compound & space group & system & functional & formation energy [eV per atom] & measured \\
\hline
Sc2Pt2In & P4/mbm & - & DFT (PBE) & -1.04 & - \\
BeSi2N2Br4 & P21 & - & r2SCAN meta-GGA & -1.11 & - \\
Ca9Si3Sb2 & Pnma & - & r2SCAN meta-GGA & -0.73 & - \\
Cs2SnI4 & I4/mmm & - & r2SCAN+rVV10 & -1.25 & - \\
NaLiBi2O6 & R3 & - & r2SCAN meta-GGA & -1.27 & - \\
cerium ruthenium boride CeRu3B2 & P6/mmm & - & r2SCAN meta-GGA & -0.54 & - \\
lithium manganese oxide LiMn4O8 & Pm & - & r2SCAN+U & -1.93 & - \\
lead zirconium titanium oxide Pb2ZrTiO6 & R3m & - & vdW-DF-cx & -2.51 & - \\
VNbOF5 & P1 & - & r2SCAN+U & -3.20 & - \\
aluminum tantalum oxide AlTaO4 & I41/a & - & r2SCAN meta-GGA & -3.15 & - \\
scandium molybdenum fluoride ScMoF6 & Fm-3m & - & r2SCAN+U & -3.53 & - \\
nickel manganese fluoride NiMn2F6 & C2/m & - & r2SCAN+U & -2.71 & - \\
full-Heusler Fe2TaAl & Fm-3m & - & DFT (PBE) & -0.45 & - \\
NaOH & I4/m & - & DFT (PBE) & -1.30 & NaOH (α, Cmcm): formation enthalpy -426.6 kJ/mol (298 K) \\
sodium lithium tantalum sulfide Na2Li3Ta5S10 & R3m & - & r2SCAN meta-GGA & -1.41 & - \\
barium nickel carbide BaNiC2 & P4/nmm & - & r2SCAN+rVV10 & -0.11 & - \\
cesium potassium sodium arsenide CsKNaAs & F-43m & - & r2SCAN meta-GGA & -0.43 & - \\
CdCo3S4 & P-43m & - & r2SCAN meta-GGA & -0.54 & - \\
niobium rhenium boride NbReB & Cmcm & - & r2SCAN meta-GGA & -0.52 & - \\
neptunium iridium germanide Np3Ir4Ge4 & Immm & - & r2SCAN meta-GGA & -0.69 & - \\
tantalum platinum silicide TaPtSi & P4/nmm & - & DFT (PBE) & -0.54 & - \\
Lu-Pd-Ga compound Lu4PdGa12 & Im-3m & - & r2SCAN meta-GGA & -0.58 & - \\
rock-salt LiBr & - & - & DFT (PBE) & -1.55 & formation enthalpy -83.9 kcal/mol (NaCl type, 298 K) \\
radium iron selenide RaFe2Se4 & I4/m & - & r2SCAN+rVV10 & -1.01 & - \\
HfNiGa & P63/mmc & no spin & r2SCAN meta-GGA & -0.57 & - \\
Ca-Co-Ni compound CaCoNi2 & R-3m & - & r2SCAN meta-GGA & -0.02 & - \\
cesium chromium chloride CsCrCl3 & C2221 & - & r2SCAN+rVV10 & -1.89 & - \\
lead cobalt fluoride PbCoF8 & Cmmm & - & r2SCAN+U & -1.85 & - \\
CaCoN & P42/mmc & - & r2SCAN meta-GGA & -0.71 & - \\
MnSeO4 & Cmcm & - & r2SCAN+U+rVV10 & -1.29 & - \\
titanium oxide TiO2 & C2/m & - & r2SCAN meta-GGA & -3.26 & TiO2 (P42/mnm): formation enthalpy -943.9 kJ/mol, or -3.261 eV/atom (298 K, CODATA review of thermochemical data) \\
Fe2NiO2F4 & P42/mnm & - & r2SCAN+U & -2.12 & - \\